When a B-on-Zn substitution in zinc peroxide in Pa-3 (1-in-8 replacement) is calculated with PBEsol, the substitutional energy is 0.02 eV. We ran vdW-DF2 on the (110) surface of Mn3Fe4Co2Ni in Pmmm (8.0 Å film) (remark: doubtful) and found that its workfunction is 5.28 eV. We ran PBEsol on a MgV5Ru6(001) slab in Immm (slab thickness = 18.9 Å) and found that its workfunction is 4.90 eV. When a neutral Bi-on-Te antisite in La2BiTe in I41/amd (32-atom cell) is calculated with PBEsol, the electronic density of states near the Fermi level (within about 0.4 eV) is 0.461 states/eV per atom. When In2Ga2S3Se in Cm is calculated with PET-MAD-S 1.6+D3(BJ) (machine-learned potential), the Voigt–Reuss–Hill shear modulus is 18.80 GPa, the E_VRH is 47.53 GPa and the polycrystalline Poisson's ratio ν (Hill average) is 0.264. When Ba3W2O9 in R-3c is calculated with HSE06, the unit-cell parameter a is 10.16 Å, the lattice constant c is 14.08 Å, the density is 7.310 g/cm^3, the mean nearest-neighbour (NN) spacing is 2.081 Å and the mean W–neighbor distance (3 nearest neighbors) is 1.809 Å. As measured, it has a = 10.13, c = 13.96 Å (diffraction). We ran HSE06 on Sc3GeN2 in P63/mmc and found that its electronic density of states near the Fermi level (within about 0.4 eV) is 0.183 states/eV per atom. When Ga substituting for B in YNi3AuB in P-31m (1 in 6) is calculated with HSE06, the electronic density of states near the Fermi level (within about 0.4 eV) is 0.337 states/eV per atom. When a vanadium-on-Ti substitution in Ti2Rh4Ni2B in I4/mmm (1-in-8 replacement) is calculated with r2SCAN, the unit-cell parameter a is 5.543 Å, the lattice constant c is 7.358 Å, the average distance from the impurity site to the 12 nearest atoms is 2.685 Å and the change in cell volume per atom is -0.346 %. When a neutral O interstitial in Zr2Ta3WC6 in P-3m1 (36-atom cell) is calculated with r2SCAN, the electronic density of states near the Fermi level (within about 0.4 eV) is 0.293 states/eV per atom. When a neutral In vacancy defect in SrCa2In2Ge in Cmcm (36-atom supercell, elemental reference states) is calculated with PBEsol, the E_f is 1.33 eV. When a neutral Sn vacancy (site 5 of 5) in Sn5Ge9Si2 in Cm (48-atom cell) is calculated with r2SCAN+D3(BJ), the electronic density of states near the Fermi level (within about 0.4 eV) is 0.162 states/eV per atom. We ran PBEsol on the (100) surface of AuAsO3 in C2/m (4.8 Å film) and found that its ionisation energy is 6.37 eV. We ran r2SCAN on a NbW5Mo4(110) slab in P4/mmm (slab thickness = 4.5 Å) and found that its electronic density of states near the Fermi level (within about 0.2 eV) is 0.964 states/eV per atom. When a (10-10)-cut slab of Ta2Co3Sn (film thickness ~13 Å, plane indexed on the ordered lattice) is calculated with PBEsol, the electronic density of states near the Fermi level (within about 0.2 eV) is 1.287 states/eV per atom. When Co3Ni5 in P2/m is calculated with EAM (force field), the Voigt–Reuss–Hill shear modulus is 76.96 GPa, the E_VRH is 202.0 GPa, the polycrystalline Poisson's ratio ν (Hill average) is 0.312, the polycrystalline longitudinal sound velocity is 5.637 km/s, the polycrystalline shear wave velocity is 2.944 km/s and the θD from the mean sound velocity is 441.0 K. When a free-standing 2D crystal of AuTlBr4 in C2/m (4 ML) is calculated with LDA, the CBM depth below vacuum is 6.11 eV. We ran PBEsol on neutral antisite Al on the Cu sublattice (next to 4 Al, 6 Cu and 2 Ni) in NiCu5Al2 in P4/mmm (32-atom host supercell) and found that its electronic density of states near the Fermi level (within about 0.4 eV) is 0.338 states/eV per atom. When a neutral Hf vacancy defect in La2HfZrO7 in Imma (44-atom host supercell) is calculated with r2SCAN, the average outward displacement of the defect's nearest neighbors is 0.195 Å and the maximum displacement of a host atom from its unrelaxed position is 0.328 Å. When a RbAg3Se2(110) slab in C2/m (slab thickness = 8.3 Å) is calculated with HSE06, the surface formation energy is 0.23 J/m². When a Cr-on-Sc substitution in 2H-ScCuO2 in P63/mmc (Cr doping level: 12.5%) is calculated with LDA, the net spin magnetic moment per cell is 3 μB and the largest local magnetic moment (spin contribution) is 3.003 μB. When a Ni2PtF8(001) slab in C2/m (slab thickness = 12.5 Å) is calculated with LDA+U (remark: not the ground state), the largest local magnetic moment (spin contribution) is 1.790 μB. When a Pb-on-In substitution (7-fold site) in Au5In3 in Cmcm (1-in-12 replacement) is calculated with HSE06, the substitutional energy is 0.40 eV. When Sr5Nb2V2O15 in P3m1 is calculated with PBEsol (remark: doubtful: the cell and its end members may not have kept one structure), the mixing energy relative to Sr5Nb4O15 and Sr5V4O15 in the P-3m1 structure is 7.296 meV/atom. We ran r2SCAN on LiBaBiI3Cl3 in P1 and found that its formation enthalpy is -1.65 eV/atom. We ran HSE06+D3 on a free-standing 2D crystal of AgInP2Se6 in P-31c (1 monolayer) and found that its mean nearest-neighbour (NN) spacing is 2.314 Å, its thickness d from the bottommost to the topmost atom is 3.529 Å and its unit-cell parameter a is 6.504 Å. When MgPdAu6 in Fmmm is calculated with PBEsol, the electronic density of states near the Fermi level (within about 0.4 eV) is 0.334 states/eV per atom. When La3GeS2 in P-3m1 is calculated with r2SCAN, the unit-cell parameter a is 4.303 Å, the lattice constant c is 10.33 Å, the density is 5.545 g/cm^3, the mean nearest-neighbour (NN) spacing is 2.993 Å and the shortest interatomic distance d_min is 2.966 Å. We ran r2SCAN on a neutral Sb vacancy defect in Cs2Li4AsSb in Pmm2 (32-atom host supercell) and found that its net spin magnetic moment per cell is 1 μB and its largest local magnetic moment (spin contribution) is 0.036 μB. We ran SevenNet-0 (machine-learned potential) on a neutral Al vacancy defect (site 2 of 4) in Ga3Al4As2Sb5 in P1 (28-atom supercell, elemental reference states) and found that its E_f is 1.15 eV. When a TiNbAlN(11-20) slab in P-6m2 (slab thickness = 7.5 Å) is calculated with GAM, the workfunction is 3.41 eV. We ran HSE06 on a NiCuSn6(11-20) slab in R-3 (slab thickness = 9.3 Å) (remark: doubtful: it includes the strain energy of another functional's geometry) and found that its surface formation energy is 0.54 J/m².